Simulation summary

With HISS+SOC, we obtain for WRuAl in P3112 (constrained to the WCuAl lattice) an electronic density of states near the Fermi level (within about 0.2 eV) of 0.451 states/eV per atom.
Calculations on La2Ru3Pt in R-3m (constrained to the La2Ru3Co lattice) with PBEsol yield an electronic density of states near the Fermi level (within about 0.2 eV) of 0.752 states/eV per atom.
Calculations on Ta4SiCN2 in Pmm2 with HISS yield an electronic density of states near the Fermi level (within about 0.2 eV) of 0.230 states/eV per atom.
With PBEsol, we obtain for VPd2Pt in P4/mmm (biaxial ε_∥ = -1.6%, (100) plane) an electronic density of states near the Fermi level (within about 0.2 eV) of 1.058 states/eV per atom, an average Fermi velocity of 2.399 10⁵ m/s, a spin polarization near the Fermi level of 84.37 %, a largest atomic spin magnetic moment of 1.313 μ_B, an energy difference ΔE with respect to the unstrained lattice of 7.599 meV/atom and a direction-averaged in-plane stress σ_ip (positive for tension) of -5.430 GPa.
With PBEsol, we obtain for Gd3As2Bi in P-3m1 an electronic density of states near the Fermi level (within about 0.2 eV) of 0.258 states/eV per atom, a spin polarization near the Fermi level of 6.42 %, an isotropic shear modulus μ (Hill approximation) of 39.50 GPa, an isotropic Young's modulus in the Voigt–Reuss–Hill (VRH) scheme of 99.66 GPa, a single-crystal elastic constant C11 of 116.3 GPa and a single-crystal elastic constant C12 of 36.04 GPa.
With r²SCAN+rVV10, we obtain for BaGeF in R-3m an electronic density of states near the Fermi level (within about 0.2 eV) of 0.086 states/eV per atom.
Calculations on Y2Ru3Ni in R-3m with M06-SX yield an electronic density of states near the Fermi level (within about 0.2 eV) of 0.311 states/eV per atom.
Calculations on cubic perovskite lanthanum iron oxide with BLYP yield an electronic density of states near the Fermi level (within about 0.2 eV) of 0.462 states/eV per atom, a spin polarization near the Fermi level of -53.60 % and a largest atomic spin magnetic moment of 2.979 μ_B. Measurements on LaFeO3 (orthorhombic perovskite, Pnma) find an ordered moment of 4.6 μB (for Fe).
With PBEsol, we obtain for ordered Ti0.5Hf0.5 in P4/mmm an electronic density of states near the Fermi level (within about 0.2 eV) of 1.835 states/eV per atom and an average Fermi velocity of 3.219 10⁵ m/s.
Calculations on SrPdSb in P-6m2 with HSE06 yield an electronic density of states near the Fermi level (within about 0.2 eV) of 0.451 states/eV per atom, an average Fermi velocity of 6.552 10⁵ m/s, an isotropic shear modulus μ (Hill approximation) of 16.96 GPa, an isotropic Young's modulus in the Voigt–Reuss–Hill (VRH) scheme of 46.20 GPa, a single-crystal elastic constant C11 of 108.1 GPa and a single-crystal elastic constant C12 of 87.12 GPa.
With rev-vdW-DF2, we obtain for GeSiC in Cm an electronic density of states near the Fermi level (within about 0.2 eV) of 0.124 states/eV per atom.
With r²SCAN+D3(BJ), we obtain for HfTeSe in C2/m (at 2 GPa) an electronic density of states near the Fermi level (within about 0.2 eV) of 0.074 states/eV per atom.
Calculations on SrCu4In in F-43m (constrained to the CaCu4In lattice) with LAK yield an electronic density of states near the Fermi level (within about 0.2 eV) of 0.416 states/eV per atom.
With PBEsol, we obtain for HgMn3SeTe3 in P3m1 (on the lattice of HgZn3SeTe3) an electronic density of states near the Fermi level (within about 0.2 eV) of 0.520 states/eV per atom, a spin polarization near the Fermi level of -50.02 % and a largest atomic spin magnetic moment of 4.309 μ_B.
With MS0, we obtain for AgPdAu6 in I4/mmm (remark: doubtful) an electronic density of states near the Fermi level (within about 0.2 eV) of 0.319 states/eV per atom.
Calculations on Zr2AgAl in Pmm2 with PBEsol yield an electronic density of states near the Fermi level (within about 0.2 eV) of 0.756 states/eV per atom, an average Fermi velocity of 2.967 10⁵ m/s, a direction-averaged Drude plasma frequency of 3.765 eV and a direction-averaged ρλ of 13.79 10⁻¹⁶ Ω m².